Task: estimate the GGA-PBEsol result for alpha-boron (under 5 GPa pressure).
Answer: lowest optical phonon at the zone centre (negative if imaginary) 488.3 cm⁻¹, mean lattice thermal conductivity at 300 K 123.7 W/(m K), lattice thermal conductivity across the c axis at 300 K 95.98 W/(m K), lattice thermal conductivity along the c axis at 300 K 179.2 W/(m K) and mean lattice thermal conductivity at 300 K with a single isotope of each element 145.1 W/(m K)
Measurements on B (phase not stated) at ambient pressure find a thermal conductivity of 27 W/(m K) (crystalline) and a thermal conductivity of 27 W/(m K) (near room temperature). Measurements on B (β, R-3m) at ambient pressure find a thermal conductivity of 27.6 W/(m K) (300 K).

Task: estimate the RPBE result for anti-NiAs-type niobium mononitride (under 8 GPa pressure).
Answer: volume 10.8 Å³/atom
As measured, NbN (P63/mmc) at ambient pressure has a volume of 10.55 Å³/atom (diffraction).